Simulation summary

Compound, Space group, System, experimental value, Theory, Remark, Result
LaLu3N2Se2F2, #8, "(010) plane strained biaxially by +1%, remaining dimensions unchanged", -, PBEsol, -, lowest optical-branch frequency at the BZ center (negative for an imaginary mode) 63.35 cm^-1; average ε∞ 6.197; orientationally averaged refractive index in the long-wavelength limit 2.489
titanium vanadium ruthenium nitride (TiVRu2N2), #44, -, -, HSE06, -, electronic density of states near the Fermi level (within about 0.2 eV) 0.386 states/eV per atom
ordered CaSe0.5Te0.5, #123, -, -, r2SCAN, -, cell volume per atom 30 Å^3/atom
ordered Cd0.75Zn0.25S0.75Te0.25, #156, +1.5% biaxial strain parallel to (0001), -, r²SCAN+D4, -, strain energy per atom 3.137 meV/atom; average of the two in-plane principal stresses (tension taken as positive) 1.280 GPa
Sc-Cu-In compound Sc2CuIn, #123, -, -, PET-MAD-S 1.6 (machine-learned potential), -, compression modulus 76 GPa
AlSiP, #160, -, -, r2SCAN, -, θD from elastic constants 592.1 K
silver copper aluminum telluride (AgCuAl2Te4), #121, -, -, SCAN, -, formation energy from the elements -0.4 eV per atom
V2Ni3Pd, Pmm2, -, -, r²SCAN+rVV10, doubtful: it includes the strain energy of another functional's geometry, formation energy from the elements -0.2 eV per atom
KAsF6 (potassium hexafluoroarsenate), #148, -, KAsF6 (R-3m): volume 14.11 Å³/atom (diffraction), PET-OMAD-S+D3(BJ) (machine-learned potential), -, cell volume per atom 15 Å^3/atom
ordered Cd0.6Zn0.4Te, #119, -, -, PBEsol, -, formation energy from the elements -0.4 eV per atom
Ni6AgSb, P-6m2, -, -, LDA, -, calculated E_gap 0.0 eV
lanthanum palladium antimonide (LaPdSb), #216, -, -, HSEsol, -, calculated direct band gap 1.354 eV
sodium barium tantalum oxide (NaBaTa2O6), #123, -, -, HSE06, -, lowest optical-branch frequency at the BZ center (negative for an imaginary mode) 55.72 cm^-1
silver lead telluride (Ag2PbTe3), #44, -, -, PET-OMat-S (machine-learned potential), -, cell volume per atom 36 Å^3/atom
vanadium tungsten niobium silicide (VW2NbSi8), #123, -, -, vdW-DF, -, electronic density of states near the Fermi level (within about 0.4 eV) 0.291 states/eV per atom
Cd4Zn2SeS3Te2, #5, -4.5% biaxial strain parallel to (001), -, MACE-MPA-0 (machine-learned potential), without LO-TO splitting, highest-frequency Γ mode without LO–TO splitting 273 cm^-1